| crystal | symmetry | case | functional | volume per atom [Å³ per atom] | measured |
|---|---|---|---|---|---|
| Cl5Rb3V | P21/m | - | r2SCAN+rVV10 | 27.6 | - |
| Al3F13K2Tl2 | P2/m | - | r2SCAN+rVV10 | 14.0 | - |
| CaCdCr4Te8 | F-43m | - | DFT-r2SCAN | 29.7 | - |
| AgCu2O8PbPd3 | C2/m | - | DFT-r2SCAN | 14.5 | - |
| CuEu2LiSb2 | Pmma | - | DFT-r2SCAN | 25.4 | - |
| F6PaTl | Fm-3m | - | DFT-r2SCAN | 29.3 | - |
| KMgPO4 | P21/c | - | DFT-r2SCAN | 14.8 | - |
| Cl4IKTi2 | C2/m | - | r2SCAN+U | 29.4 | - |
| Cd3I10Sr2 | P-3m1 | - | HSE06+D3 | 37.4 | - |
| CrF4Li2 | C2/m | - | DFT-r2SCAN | 11.0 | - |
| F6GdK3 | P-3m1 | - | r2SCAN+rVV10 | 17.1 | - |
| YAuTe2 | P-421m | - | r2SCAN+rVV10 | 28.3 | - |
| HLu3O10Ta2 | Pc | - | r2SCANh | 11.5 | - |
| CrO6Ra2W | I4/mmm | - | r2SCAN+U+rVV10 | 14.1 | - |
| BaAs2O6 | C2/c | - | DFT-r2SCAN | 14.2 | - |
| La2Mn2O2S3 | I-4m2 | - | DFT-r2SCAN | 20.1 | - |
| Co2Cs2O5 | R-3 | - | DFT-r2SCAN | 22.9 | - |
| As2Cs2Pt | Pnma | - | DFT-r2SCAN | 36.0 | - |
| vacancy-ordered double perovskite Rb2ZrCl6 | Fm-3m | - | DFT-r2SCAN | 29.6 | volume = 29.29 Å³/atom (diffraction) |
| I2La2RhRu | P-3m1 | - | vdW-DF-cx | 30.9 | - |
| CoO(OH) | Pnnm | - | DFT-r2SCAN | 7.6 | CoO(OH) (P63/mmc): volume = 7.77 Å³/atom (diffraction) |
| RbTiCl3 | P63/mmc | - | r2SCAN+rVV10 | 25.4 | - |
| Hf5O13Sc2 | P1 | - | DFT-r2SCAN | 11.3 | - |
| KPt2Sn2 | R-3m | - | rev-vdW-DF2 | 27.7 | - |
| Lu2O3 | R-3c | no spin | DFT-HSE06 | 13.7 | Lu2O3 (I213): volume = 13.94 Å³/atom (diffraction) |
| Cs2TlGaF6 | R3 | - | DFT-r2SCAN | 20.3 | - |
| K3SbSe3 | R3c | - | DFT-r2SCAN | 33.6 | K3SbSe3 (P213): volume = 33.51 Å³/atom (diffraction) |
| BeGaAsTe | Pmn21 | - | DFT-r2SCAN | 22.7 | - |
| Au5CsP8Si2 | Pm | - | DFT-r2SCAN | 23.2 | - |
| Fe2KSe3 | Cmcm | - | DFT-r2SCAN | 26.0 | - |
| elpasolite Cs2NaYF6 | Fm-3m | - | r2SCAN0 | 18.2 | - |
| Ca2Gd | P-3m1 | - | DFT-PBE | 38.1 | - |